crystal; symmetry; functional; average volume per atom [Å³/atom]; expt.
Ag3 In1; P3̄m1, trigonal; CHGNet 0.3.0 (machine-learned potential); 19.7; Ag3 In1 (Pm-3m): volume 17.79 Å³/atom (diffraction)